Crystal	Space group	Case	Method	Remark	Result	lab value
YRu2Ga2C	P4/mmm, tetragonal	-	optPBE-vdW	-	volume 15.6 Å³/atom	-
In2Ga2AsSb3	Pm	-	SOGGA	-	energy of formation -0.05 eV/atom	-
CaMgSi3	Pmn2_1, orthorhombic	-	PBEsol	without LO-TO splitting	top optical phonon 440 cm-1	-
B5N4Sb	I-4, tetragonal	-	GFN1-xTB (tight binding)	-	bulk modulus 240 GPa	-
Y2SbSe	P4/mmm, tetragonal	-	HSE06	-	elastic constant C13 20.41 GPa; elastic constant C33 179.4 GPa; elastic constant C44 30.10 GPa; Poisson's ratio (Hill average) 0.244; longitudinal speed of sound in a polycrystal 4.743 km/s; transverse speed of sound in a polycrystal 2.758 km/s	-
RbAgTe	P-6m2, hexagonal	-	PET-OMAD-S (machine-learned potential)	-	shear modulus (Hill average) 14.05 GPa; Young's modulus (Hill average) 35.51 GPa; elastic constant C11 67.58 GPa; elastic constant C12 29.69 GPa; elastic constant C13 8.58 GPa; elastic constant C33 27.64 GPa	-
Zr2VAuN	P4/mmm, tetragonal	-	r2SCAN	-	density of states within about 0.2 eV of the Fermi level 0.685 states/eV per atom	-
MgB2GeN4	I-42m, tetragonal	-	evGW0@r2SCAN	-	computed smallest direct gap 4.705 eV	-
CaMg5Bi4	P-3m1	-	r2SCAN	-	elastic constant C13 20.01 GPa; elastic constant C33 73.00 GPa; elastic constant C44 16.40 GPa; Poisson's ratio (Hill average) 0.293; longitudinal speed of sound in a polycrystal 3.389 km/s; transverse speed of sound in a polycrystal 1.832 km/s	-
cobalt phosphoselenide	Pmn2_1, orthorhombic	-	vdW-DF2	-	energy of formation -0.32 eV/atom	-
Rb2LiBi	Cmcm, orthorhombic	-	PET-OMat-S (machine-learned potential)	-	energy of formation -0.39 eV/atom	-
Sn5Ge2Si3	R3m	-	AM05	-	computed band gap 0.00 eV	-
RuAu3	Pm-3m, cubic	-	HSE06	-	computed band gap 0.00 eV	-
ScCoNi2B2	Cccm	-	r2SCAN	-	density 6.594 g/cm³; mean distance to the nearest neighbour 2.174 Å; lattice constant a 4.834 Å; lattice constant b 8.329 Å; lattice constant c 6.077 Å; mean distance from Co to its 4 nearest neighbours 2.054 Å	-
Y4Se3O4	Amm2, orthorhombic	-	OFR2	-	energy of formation -2.98 eV/atom	-
T′-lanthanum cuprate	I4/mmm, tetragonal	-	PBEsol	-	volume 14.0 Å³/atom	La2CuO4 (Cmce): volume = 13.58 Å³/atom (diffraction)
MgNa2SnS4	I-4, tetragonal	-	HSE06	-	energy of formation -1.10 eV/atom	-
kesterite Ag2ZnSiS4	-	uniaxial strain ε = -0.8% along [110]	HISS	-	computed smallest direct gap 3.607 eV; energy relative to the unstrained cell 0.268 meV/atom; uniaxial stress, positive in tension -0.522 GPa	unstrained Ag2ZnSiS4 (monoclinic, Pc): band gap = 3.28 eV (direct)
Nb2C	P-3m1	-3.6% uniaxial strain along [0001]	MS1	-	density of states within about 0.2 eV of the Fermi level 0.464 states/eV per atom; mean Fermi velocity 3.339 10⁵ m/s; energy relative to the unstrained cell 23.54 meV/atom; uniaxial stress, positive in tension -14.51 GPa	-
K2HfTaO6	Fm-3m, cubic	-	HSE06	-	volume 13.5 Å³/atom	-
KYSSe	R3m	-	HSE06	-	computed band gap 2.91 eV	-
barium aluminum tantalate	Fm-3m, cubic	-	vdW-DF-cx	-	mean electron mass 0.84 m_e	-
Ta2Mo2Se5Te3	P3m1	-	revTPSS	doubtful: it includes the strain energy of another functional's geometry	energy of formation -0.56 eV/atom	-
TaPtAl	F-43m, cubic	-	r2SCAN	-	lattice constant a 6.035 Å; density 12.18 g/cm³; mean distance to the nearest neighbour 2.613 Å	-